formula  symmetry  case  functional  remark  result  experimental value
aluminum gallium zinc oxide (AlGaZnO4)  R3m, rhombohedral  under uniaxial strain of +3% in the [11-20] direction  GGA-PBE  -  electron effective mass 0.25 m_0  -
Pb2SnHfS6  Amm2  -  GGA-PBEsol  -  volume per atom 25.0 A^3/atom  -
ordered Rb0.5Li0.5F  C2/c, monoclinic  -  HSE06@PBE  -  computed minimum vertical band gap 8.653 eV  -
ordered ZnS0.5Te0.5  P3m1, trigonal  0.5 GPa  PET-MAD-S 1.6 (machine-learned potential)  -  volume per atom 23.8 A^3/atom  -
delafossite CuO2Pr  -  uniaxial strain ∥ [1-100]: +2%, transverse dimensions constant  GGA-PBE  -  spin polarization near the Fermi level 100 %; largest single-site spin moment (m_max) 1.906 μB; uniaxial stress (+ tensile, − compressive) 2.651 GPa  -
S5Se3Sn3Ti  P3m1, trigonal  under uniaxial strain of +1.2% in the [1-100] direction  PBE+D3(BJ)  -  volume per atom 22.8 A^3/atom  -
AlAsIn2N2  P3m1, trigonal  -  GGA-PBEsol  -  lowest optical phonon frequency at Γ (imaginary shown as negative) 33.47 cm-1  -
AgAsCo2O4  Pmn2_1, orthorhombic  -  r²SCAN  -  total magnetic moment per atom 0.00 μ_B/atom  -
BeGa2P2S  P-6m2  -  GGA-PBE  -  ΔHf -0.02 eV/atom  -
lead sulfide (PbS)  Fm-3m, cubic  at the lattice parameters of PbSe  LDA+SOC  -  computed minimum vertical band gap 0.353 eV  unstrained PbS (rocksalt, Fm-3m): smallest direct gap = 0.41 eV (300 K, direct)
Hf3NbO8  I-42m  -  RPBE  doubtful: it includes the strain energy of another functional's geometry  ΔHf -2.92 eV/atom  -
PdCuAuBi  F-43m  at 5 GPa  GGA-PBE  -  volume per atom 17.6 A^3/atom  -
MgYAuIn  F-43m  -  GGA-PBE  -  volume per atom 22.4 A^3/atom  -
ordered Zr0.5Ti2.5CN  C2, monoclinic  -  GGA-PBEsol  -  volume per atom 11.9 A^3/atom  -
alpha-MgCl2  R-3m  -  PBE+D3(BJ)  -  lattice parameter along the a axis 3.615 Å; c-axis length 17.53 Å; D_calc 2.390 g/cm³; mean nearest-neighbour (NN) spacing 2.500 Å  a = 3.632, c = 17.795 Å, density = 2.316 g/cm³ (293 K)
Heusler Co2GaMn  Fm-3m, cubic  -  GGA-PBEsol  -  volume per atom 11.3 A^3/atom  -
CoGe2Si2Zr  R3m, rhombohedral  -  PW91  -  ΔHf -0.30 eV/atom  -
ordered Sn0.2Si0.8C  R3m, rhombohedral  -  PET-OMAD-S (machine-learned potential)  -  lowest optical phonon frequency at Γ (imaginary shown as negative) 96.84 cm-1  -
In2CO  P4/mmm  -  MACE-MPA-0 (machine-learned potential)  -  volume per atom 13.7 A^3/atom  -
HfWO5  Pmc21  -  WC  -  hole eff. mass (directional harmonic avg.) 2.522 m_0  -
W2Se3S  Cm  +1.6% biaxial strain in the (001) plane  r2SCAN+D3(BJ)  -  volume per atom 20.5 A^3/atom  -
magnesium titanium oxide (MgTiO3)  C2/m, monoclinic  -  SevenNet-0 (machine-learned potential)  -  K0 110 GPa  MgTiO3 (R-3): bulk modulus = 161 GPa (single crystal, high-pressure single-crystal X-ray diffraction)
L12 PbPt3  Pm-3m, cubic  -  PET-OMAD-S (machine-learned potential)  -  lowest optical phonon frequency at Γ (imaginary shown as negative) 83.42 cm-1  -
HgPdO2  Pmna  on the lattice of CdPdO2  GGA-PBE  -  mean nearest-neighbour (NN) spacing 2.078 Å; mean bond length between the Hg site and its 4 nearest neighbours 2.284 Å  -